compound & symmetry & case & measured & functional & remark & result \\
\hline
Hf$_{2}$LaKO$_{6}$ & Amm2, no. 38 & - & - & DFT-PBE & - & volume per atom 13.9 Å3/atom \\
W$_{2}$Ta & Fmmm, no. 69 & -0.75% (001) biaxial strain & - & DFT-PBE & - & maximum distance from Ta to its first-shell neighbors 2.817 angstrom; lattice strain Δd/d$_{0}$ of the (001) planes 0.708 % \\
Pt$_{3}$Ti$_{3}$GeSi$_{2}$ & P$\bar{6}$, no. 174 & - & - & SevenNet-0 (machine-learned potential) & without LO-TO splitting & highest optical phonon frequency at Γ 366 1/cm \\
WMnO4 & Cmmm, No. 65 & - & - & SevenNet-l3i5 (machine-learned potential) & - & softest optical mode frequency at q = 0 (negative if unstable) 36.15 1/cm \\
boron nitride (BN) & P$\bar{6}$m2, no. 187 & -1% (0001) biaxial strain & - & DFT (LDA) & doubtful: the k-points may have missed a band edge, or a crossing of bands & electron band mass 0.81 mₑ \\
TaNbSb2 & Cm & - & - & DFT (r2SCAN) & - & average distance from the Sb site to its 6 nearest neighbors 2.803 angstrom \\
InOsBa$_{2}$O$_{6}$ & Fm$\bar{3}$m, no. 225 & - & - & MACE-MPA-0 (machine-learned potential) & not the ground state & G$_{VRH}$ 65.38 GPa; Hill-averaged Young's modulus 168.3 GPa; elastic constant C$_{11}$ 218.6 GPa; elastic constant C$_{12}$ 88.21 GPa; elastic constant C$_{44}$ 65.52 GPa; ν$_{H}$ 0.287 \\
NiRuSi$_{2}$ & P4/mmm, no. 123 & - & - & DFT-PBEsol & - & DOS within ~0.2 eV of E$_{F}$ 0.339 states/eV per atom; direction-averaged ω$_{p}$ 5.106 eV; in-plane Drude plasma frequency 5.639 eV; Drude plasma energy ħω_p along the c axis 3.822 eV; directionally averaged resistivity–mean free path product 12.83 10⁻¹⁶ Ω m²; ρλ figure of merit for basal-plane transport 10.81 10⁻¹⁶ Ω m² \\
Al$_{4}$PtCuCo$_{2}$ & P1, no. 1 & uniaxial strain ∥ [001]: -0.8% & - & DFT (r2SCAN) & - & maximum distance from Pt to its first-shell neighbors 2.981 angstrom; average transverse strain 0.245 % \\
ordered Hf$_{0.25}$Zr$_{0.75}$S$_{2}$ & I$\bar{4}$2m, no. 121 & at p = 1 GPa & - & DFT (r2SCAN) & - & volume per atom 20.7 Å3/atom \\
perovskite-type Rh$_{3}$GdB & - & [110]–[001] shear strain: +4.5% & - & DFT-PBEsol & - & average nearest-neighbor distance 2.245 angstrom; minimum first-shell distance around Rh 2.082 angstrom; maximum distance from Rh to its first-shell neighbors 2.082 angstrom \\
GeHf3C3Sn & P3m1 & at 6 GPa & - & DFT-PBE & - & DOS within ~0.2 eV of E$_{F}$ 0.125 states/eV per atom \\
CrMoSi$_{2}$ & P2$_{1}$, no. 4 & -1.6% (001) biaxial strain & - & DFT-PBE & doubtful & largest on-site spin moment 1.375 μ_B \\
rock-salt terbium nitride & - & uniaxial strain ∥ [111]: +1.6% & - & WC & - & calculated VBM–CBM gap 0.00 eV \\
Zn$_{3}$Ca$_{2}$O$_{5}$ & Immm, no. 71 & - & - & DFT-PBE & - & electron band mass 0.28 mₑ \\
MoWO$_{5}$ & Amm2, no. 38 & +3.6% (001) biaxial strain & - & DFT-PBEsol & - & DOS within ~0.2 eV of E$_{F}$ 0.495 states/eV per atom; strain energy 50.69 meV/atom; avg. in-plane stress (+ = tension) 15.84 GPa \\
ordered Ba$_{0.5}$Sr$_{0.5}$Al$_{4}$ & Cmmm, no. 65 & uniaxially strained by +1.6% along [100], zero transverse strain & - & DFT-PBE & - & average nearest-neighbor distance 2.845 angstrom; minimum first-shell distance around Sr 3.460 angstrom; maximum distance from Sr to its first-shell neighbors 3.623 angstrom \\
copper (Cu) & - & - & volume = 11.81 Å³/atom (diffraction) & GFN1-xTB (tight binding) & - & volume per atom 14.0 Å3/atom \\
ordered SnS$_{0.25}$Se$_{0.5}$Te$_{0.25}$ & Pm, no. 6 & - & - & rev-vdW-DF2 & - & ρ 5.875 g cm⁻³; average nearest-neighbor distance 2.774 angstrom; unit-cell parameter a 4.566 angstrom; lattice parameter b 4.218 angstrom; length of lattice vector c 11.63 angstrom; conventional unit-cell parameter β 90.06 ° \\
ordered Al$_{0.25}$Ga$_{0.75}$N & P3m1, no. 156 & uniaxial strain ∥ [11$\bar{2}$0]: -0.75% & Al0.25Ga0.75N (alloy, amorphous): optical gap = 4.1 eV (film, from transmission cutoff near 300 nm, UV-visible transmission) & DFT-PBE & - & calculated VBM–CBM gap 2.43 eV \\
LiBa2ReO6 & Fm-3m & on the lattice of LiSr2ReO6 & - & DFT-PBEsol & - & G$_{VRH}$ 69.05 GPa; Hill-averaged Young's modulus 179.4 GPa; elastic constant C$_{11}$ 216.1 GPa; elastic constant C$_{12}$ 115.6 GPa; elastic constant C$_{44}$ 85.41 GPa \\
GeSi15 & Amm2 & -0.8% biaxial strain in the (010) plane & - & Tersoff (force field) & - & strain energy 1.519 meV/atom; avg. in-plane stress (+ = tension) -1.568 GPa \\
Ta2NbN3 & Amm2 & - & - & SevenNet-0 (machine-learned potential) & - & ΔE$_{f}$ -1.02 eV/atom \\
NiFe$_{7}$ & Im$\bar{3}$m, no. 229 & +1.6% (111) biaxial strain & - & DFT-PBE & - & unit-cell parameter a 5.766 angstrom; ρ 7.793 g cm⁻³; average nearest-neighbor distance 2.457 angstrom; minimum first-shell distance around Fe 2.457 angstrom; maximum distance from Fe to its first-shell neighbors 2.510 angstrom; lattice strain Δd/d$_{0}$ of the (111) planes -0.764 % \\
cadmium indium selenide (CdIn$_{2}$Se$_{4}$) & I$\bar{4}$2m, no. 121 & -1.2% (001) biaxial strain & - & MACE-MPA-0 (machine-learned potential) & - & strain energy 1.132 meV/atom; avg. in-plane stress (+ = tension) -0.502 GPa \\
Mg2SnSe6S & - & sheet & - & DFT-PBE & doubtful & E$_{vac}$ − E$_{VBM}$ 6.20 eV \\
alumina (Al$_{2}$O$_{3}$) & R$\bar{3}$, no. 148 & - & Al2O3 (phase not stated): density = 3.99 g/cm³ (298 K, hexagonal) & DFT-PBE & - & ρ 3.677 g cm⁻³; average nearest-neighbor distance 1.865 angstrom; unit-cell parameter a 4.850 angstrom; length of lattice vector c 13.56 angstrom; smallest separation between any aluminum atom and another atom 1.847 angstrom \\
NbTiSi$_{2}$ & Fm$\bar{3}$m, no. 225 & - & - & r2SCAN+rVV10 & - & ΔE$_{f}$ -0.20 eV/atom \\
Ta$_{3}$WO$_{8}$ & Pmmm, no. 47 & - & - & DFT-PBE & - & ρ 9.980 g cm⁻³; average nearest-neighbor distance 2.022 angstrom; unit-cell parameter a 2.845 angstrom; lattice parameter b 7.063 angstrom; length of lattice vector c 7.076 angstrom; average distance from the Ta site to its 6 nearest neighbors 2.060 angstrom \\
Nb3VC2 & P3m1 & +3% shear strain between [1-100] and [11-20] & - & MACE-MPA-0 (machine-learned potential) & without LO-TO splitting & highest optical phonon frequency at Γ 574 1/cm \\
vanadium pentoxide (V$_{2}$O$_{5}$) & P$\bar{1}$, no. 2 & +3% (100) biaxial strain & - & PBE+D3(BJ) & doubtful & harmonic mean of the directional hole effective masses 2.010 mₑ \\
Cr$_{5}$W$_{2}$N$_{7}$ & P$\bar{6}$m2, no. 187 & - & - & DFT-PBEsol & - & volume per atom 8.6 Å3/atom \\